Simulation summary

According to r2SCAN meta-GGA, Zn₆SeTe₅ [P3m1, trigonal] (+2% axial strain along [11̄00] at fixed cross-section) has a hole effective mass mh* harmonically averaged over directions of 0.285 m_e.
According to PET-OMat-S+D3(BJ) (machine-learned potential), In₂Ga₂SSe₃ [P3m1, trigonal] (biaxially strained by +4.5% in the (0001) plane) (remark: without LO-TO splitting) has an ω_max(Γ) of 260 1/cm.
In the lab, LaMn2Ge2 (I4/mmm) shows an ordered moment of 3 μB (for Mn, 2 K, neutron diffraction). At the DFT (PBEsol) level, LaMn₂Ge₂ [I4/mmm, tetragonal] (ferromagnetic (110) planes stacked antiferromagnetically) shows a DOS near EF (about ±0.4 eV) of 0.953 states/eV per atom, a spin polarisation in the vicinity of the Fermi level of 1.14 %, a highest spin magnetic moment among all atomic sites of 2.478 μ_B and an E − EFM (FM-initialized reference) of 118.8 meV per Mn atom.
According to PET-OMat-S (machine-learned potential), L12 ScIn₃ (-2.4% [111] uniaxial strain) (remark: without LO-TO splitting) has an ω_max(Γ) of 186 1/cm.
According to PET-OMat-S (machine-learned potential), CrS₂ [Fd3̄m, cubic] (biaxially strained by -3% in the (001) plane) has a ΔE vs. the undeformed cell of 7.846 meV/atom and a mean in-plane stress σ∥ (positive = tensile) of -2.600 GPa.
According to DFT (PBE), Ga2AlPAs2 [Imm2] has a computed E_gap of 0.95 eV.
Experiment gives CdO (Fm-3m) an optical gap of 2.3 eV (undoped). At the LDA (VWN) level, wurtzite CdO (biaxially strained by +1% in the (112̄0) plane) shows a computed E_gap of 0.00 eV.
According to DFT (PBEsol), ZrTaTi₂Si₄ [Pmmm, orthorhombic] (under biaxial strain of -3.6% in the (100) plane, other dimensions fixed) has a DOS near EF (about ±0.2 eV) of 0.506 states/eV per atom, a ΔE vs. the undeformed cell of 46.23 meV/atom and a mean in-plane stress σ∥ (positive = tensile) of -13.96 GPa.
At the GFN1-xTB (tight binding) level, ZrSi₅N₈ [I4̄, tetragonal] (+1.6% axial strain along [100] at fixed cross-section) shows a ΔE vs. the undeformed cell of 2.194 meV/atom and a tension-positive uniaxial stress of 3.944 GPa.
At the vdW-DF-cx level, tetragonal PbTiO₃ (biaxially strained by -1.2% in the (110) plane) (remark: doubtful) shows a me* of 0.97 m_e.
According to MACE-MPA-0 (machine-learned potential), Mg₂ZrO₄ [Fd3̄m, cubic] has an incompressibility of 131 GPa.
At the GFN1-xTB (tight binding) level, WMoSSe₃ [Pmn2₁, orthorhombic] (biaxially strained by -1% in the (010) plane) shows a computed lowest direct bandgap of 1.028 eV.
According to DFT (PBE), LiZnF₃ [Cmcm, orthorhombic] has a me* of 0.57 m_e.
At the HSE06@PBE level, In₂Al₂As₂SbP [P1, triclinic] (P1 ordering, 56% unlike pairs) shows a computed E_gap of 0.90 eV.
At the SevenNet-0 (machine-learned potential) level, Cd3ZnO4 [P-43m] shows an average volume per atom of 15.8 Å3/atom.
According to MACE-MPA-0 (machine-learned potential), GaInBN₃ [P3m1, trigonal] (remark: without LO-TO splitting) has an ω_max(Γ) of 1035 1/cm.
At the rev-vdW-DF2 level, AgInClBr [Amm2, orthorhombic] (-1% [100] uniaxial strain) shows a hole effective mass mh* harmonically averaged over directions of 0.794 m_e.
According to DFT (PBEsol), CaMg₃H₈ [Immm, orthorhombic] (under 4.5 GPa pressure) has a maximum distance from H to its first-shell neighbors of 2.281 Å and a volume change of -8.242 %.
According to DFT (PBEsol), Ta₄Ru₂C₃N₃ [P6̄2m, hexagonal] (biaxially strained by +3% in the (101̄0) plane) has a computed E_gap of 0.00 eV.
According to DFT (PBEsol), Nb₃W₂Mo₂ [Fmm2, orthorhombic] (biaxially strained by +2.25% in the (001) plane) has a DOS near EF (about ±0.2 eV) of 0.641 states/eV per atom, a ΔE vs. the undeformed cell of 15.66 meV/atom and a mean in-plane stress σ∥ (positive = tensile) of 7.153 GPa.
At the DFT (PBEsol) level, Ga₄PAs₃ [Pm, monoclinic] (under 2 GPa pressure) shows an average volume per atom of 21.4 Å3/atom.
At the rigid-ion Morse (force field) level, Ba2SnTiO6 [Amm2] (+1% uniaxial strain along [001]) (remark: doubtful) shows an average volume per atom of 13.5 Å3/atom.
According to DFT (PBE), Co4Pt2TiNiAl8 [Imm2] (+3% biaxial strain in the (001) plane) has a DOS near EF (about ±0.4 eV) of 0.555 states/eV per atom, a ΔE vs. the undeformed cell of 16.37 meV/atom and a mean in-plane stress σ∥ (positive = tensile) of 6.336 GPa.
According to DFT (PBEsol), Ni3Cu3Sn2 [Pm] has a DOS near EF (about ±0.2 eV) of 0.507 states/eV per atom.